| Compound | Symmetry | System | Functional | Remark | Result | lab value |
|---|---|---|---|---|---|---|
| cadmium dichloride (CdCl2) | #166 | +2% biaxial strain parallel to (0001), zero out-of-plane strain | r2SCAN+D3(BJ) | - | theoretical band gap 3.93 eV | unstrained CdCl2 (R-3m): band gap = 6.4 eV (single crystal, near-normal-incidence reflectance) |
| ordered Sc0.375In0.25Al0.375N | #8 | Cm chemical order, 67% hetero-pairs | revPBE | doubtful: it includes the strain energy of another functional's geometry | energy of formation -0.76 eV per atom | - |
| HfSSe | - | two-dimensional structure | HSE03 | - | theoretical smallest direct gap 1.591 eV | - |
| ordered Mg0.5Zn0.5O | #115 | -2.4% isotropic strain within the (110) plane | r²SCAN | - | volume 11.6 Å³ per atom | - |